DFT results

tetragonal ZrHf<sub>4</sub> (I4/m, No. 87) | rev-vdW-DF2 | volume 22.0 Å³ per atom
trigonal Tl<sub>2</sub>Y<sub>2</sub>SSe<sub>3</sub> (P3m1, No. 156) | LDA | volume 26.0 Å³ per atom
tetragonal Au<sub>6</sub>PdCd (I4/mmm, No. 139) | MS-B86bl | volume 17.0 Å³ per atom
hexagonal ZrTe (zirconium monotelluride) (P-6m2, No. 187) | TM | volume 23.5 Å³ per atom [experimental value: volume = 23.68 Å³/atom (diffraction)]